DFT results

According to the Hubbard-I limit (on PBEsol, with multiplets scaled as the lanthanides' are), diplutonium trioxide (Pu2O3) [#164] has a f-ion valence in the Hubbard-I approximation of 3 and an energy to transfer an electron from the valence band to the f shell (Hubbard-I) of 5.3 eV.

According to the Hubbard-I limit (on PBEsol, with multiplets scaled to measurement), BaEuAl4O8 [#162] has a f-ion valence in the Hubbard-I approximation of 2.

At the the Hubbard-I limit (on PBEsol, with multiplets scaled to measurement) level, cubic Laves phase EuIr2 shows a f-ion valence in the Hubbard-I approximation of 3 and an energy to transfer an electron from the valence band to the f shell (Hubbard-I) of 0.4 eV.

According to the Hubbard-I limit (on PBEsol, with multiplets scaled to measurement), K4Li2Pr4Bi5 [#164] has a f-ion valence in the Hubbard-I approximation of 3 and an energy to transfer an electron from the valence band to the f shell (Hubbard-I) of 2.4 eV.

According to the Hubbard-I limit (on PBEsol, with multiplets scaled to measurement), KYbLuF6 [#174] has a f-ion valence in the Hubbard-I approximation of 2.

According to the Hubbard-I limit (on PBEsol, with multiplets scaled to measurement), CaEu2H6 [#174] has a f-ion valence in the Hubbard-I approximation of 2.

According to the Hubbard-I limit (on PBEsol, with multiplets scaled to measurement), Li3SmTl4 [Cmcm] has a f-ion valence in the Hubbard-I approximation of 3 and an energy to transfer an electron from the valence band to the f shell (Hubbard-I) of 0.5 eV.

According to the Hubbard-I limit (on PBEsol, with multiplets scaled as the lanthanides' are), U3Co2Si7 [#65] has a f-ion valence in the Hubbard-I approximation of 4 and an energy to transfer an electron from the valence band to the f shell (Hubbard-I) of 0.6 eV.

At the the Hubbard-I limit (on PBEsol, with multiplets scaled as the lanthanides' are) level, ThUSb2As2 [#139] shows a f-ion valence in the Hubbard-I approximation of 4 and an energy to transfer an electron from the valence band to the f shell (Hubbard-I) of 0.2 eV.

According to the Hubbard-I limit (on PBEsol, with multiplets scaled to measurement), Yb2NiCu [#38] has a f-ion valence in the Hubbard-I approximation of 3 and an energy to transfer an electron from the valence band to the f shell (Hubbard-I) of 0.3 eV.

At the the Hubbard-I limit (on PBEsol, with multiplets scaled to measurement) level, LiEuS2 [#166] shows a f-ion valence in the Hubbard-I approximation of 3 and an energy to transfer an electron from the valence band to the f shell (Hubbard-I) of 1.5 eV.

At the the Hubbard-I limit (on PBEsol, with multiplets scaled to measurement) level, YbHfO3 [#62] shows a f-ion valence in the Hubbard-I approximation of 2.

At the the Hubbard-I limit (on PBEsol, with multiplets scaled to measurement) level, EuPdSn [#62] shows a f-ion valence in the Hubbard-I approximation of 2.

At the the Hubbard-I limit (on PBEsol, with multiplets scaled to measurement) level, NaEuO2 [#141] shows a f-ion valence in the Hubbard-I approximation of 3 and an energy to transfer an electron from the valence band to the f shell (Hubbard-I) of 3.2 eV.

According to the Hubbard-I limit (on PBEsol, with multiplets scaled as the lanthanides' are), U2Ni3Si6 [Cmmm] has a f-ion valence in the Hubbard-I approximation of 4 and an energy to transfer an electron from the valence band to the f shell (Hubbard-I) of 0.3 eV.

At the the Hubbard-I limit (on PBEsol, with multiplets scaled to measurement) level, SmInSn2 [#123] shows a f-ion valence in the Hubbard-I approximation of 3 and an energy to transfer an electron from the valence band to the f shell (Hubbard-I) of 0.7 eV.

According to the Hubbard-I limit (on PBEsol, with multiplets scaled to measurement), YbSbO4 [#109] has a f-ion valence in the Hubbard-I approximation of 3 and an energy to transfer an electron from the valence band to the f shell (Hubbard-I) of 4.3 eV.

According to the Hubbard-I limit (on PBEsol, with multiplets scaled to measurement), TmMg5Tl3 [#38] has a f-ion valence in the Hubbard-I approximation of 3 and an energy to transfer an electron from the valence band to the f shell (Hubbard-I) of 1.0 eV.

At the the Hubbard-I limit (on PBEsol, with multiplets scaled to measurement) level, CeNiAs [#187] shows a f-ion valence in the Hubbard-I approximation of 3 and an energy to transfer an electron from the valence band to the f shell (Hubbard-I) of 4.1 eV.

According to the Hubbard-I limit (on PBEsol, with multiplets scaled to measurement), EuAlSiN3 [P21] has a f-ion valence in the Hubbard-I approximation of 2.

According to the Hubbard-I limit (on PBEsol, with multiplets scaled to measurement), Eu2HF3 [Pmn21] has a f-ion valence in the Hubbard-I approximation of 2.

At the the Hubbard-I limit (on PBEsol, with multiplets scaled as the lanthanides' are) level, U2TaWN6 [#12] shows a f-ion valence in the Hubbard-I approximation of 4 and an energy to transfer an electron from the valence band to the f shell (Hubbard-I) of 1.7 eV.

According to the Hubbard-I limit (on PBEsol, with multiplets scaled to measurement), Li3NdBi2 [#164] has a f-ion valence in the Hubbard-I approximation of 3 and an energy to transfer an electron from the valence band to the f shell (Hubbard-I) of 1.9 eV.

At the the Hubbard-I limit (on PBEsol, with multiplets scaled to measurement) level, LiPrPtSn [F-43m] shows a f-ion valence in the Hubbard-I approximation of 3 and an energy to transfer an electron from the valence band to the f shell (Hubbard-I) of 3.1 eV.